How well do first-principles methods describe BaB2Se6 (Cmce)?

Volume: calculated: HSEsol 24.56 Å³/atom; HSE06+D3 23.64 Å³/atom; PBE 26.4 Å³/atom; r2SCAN+rVV10 24.8 Å³/atom; r2SCAN 25.68 Å³/atom | measured: 24.85 Å³/atom (diffraction)